[HSE06] monoclinic WSeTe (space group #8): theoretical width of the largest electronic gap close to E_F = 1.220 eV, theoretical HOMO-LUMO energy gap ΔE_HL = 1.220 eV
[r2SCAN+D3(BJ)-ATM] trigonal Se (space group #152), neutral lattice vacancy, under +3% of biaxial strain in the (0001) plane, 27-atom cell, from the pure elements (remark: doubtful: it includes the strain energy of another functional's geometry): defect formation energy = 1.5 eV
[GGA-PBEsol] rock-salt TlBr (1 1 0), 18.6 Å film: theoretical minimum direct band gap = 2.174 eV; vs experimental value: bulk TlBr (Pm-3m): smallest direct gap 3.05 eV (optical)
[GGA-PBEsol] Si2GeSn (space group P3m1), In substituting for Si (next to 1 Ge and 3 Sn), 25% In: D(E) averaged from about 0.4 eV below to about 0.4 eV above E_F = 0.185 states/eV per atom
[GGA-PBE] tolbachite (CuCl2), free-standing 2D crystal, 1 layer: highest spin moment of any atom = 0.510 μB
[PET-OMat-S (machine-learned potential)] h-WO3 (space group #191): volume per atom = 16 A^3/atom; vs experimental value: volume 14.99 Å³/atom (diffraction)
[MACE-MPA-0 (machine-learned potential)] monoclinic Al2Ga (0 0 1) (space group #15), 6.9 Å film: surface energy γ = 0.6 J/m2
[LDA] orthorhombic ordered Si0.5Ge0.5 (space group #51): volume per atom = 21 A^3/atom
[PET-OMAD-S (machine-learned potential)] orthorhombic SnRbCsIBr5 (space group #44): highest phonon frequency at q = 0 for the cell used in the calculation = 204.5 cm-1, mixing enthalpy with respect to F-43m CsRbSnI6 and F-43m CsRbSnBr6 = 5.212 meV atom⁻¹
[GGA-PBEsol] orthorhombic Ta2HfSi6 (space group #21): volume per atom = 15 A^3/atom
[r²SCAN] monoclinic GaIn2Sb3 (space group #6): volume per atom = 33 A^3/atom
[rev-vdW-DF2] orthorhombic BP (space group #42): theoretical electronic band gap = 0.0 eV; vs experimental value: BP (F-43m): band gap 2.1 eV